formula	space group	case	theory	remark	result	experimental value
Be4S3O	P-43m	-	DFT-HSE06	-	volume 12.1 Å³/atom	-
BiGaSO6	P312	-	HSE06+BSE	-	refractive index at 589 nm with excitons 2.276	-
zirconium nickel silicide ZrNi2Si2	I4/mmm	at 5 GPa	WC	-	volume 13.2 Å³/atom	ZrNi2Si2 (I4/mmm) at ambient pressure: volume 13.61 Å³/atom (diffraction)
W2NbC2Si	Cm	-	BEEF-vdW	doubtful: it includes the strain energy of another functional's geometry	formation energy 0.15 eV/atom	-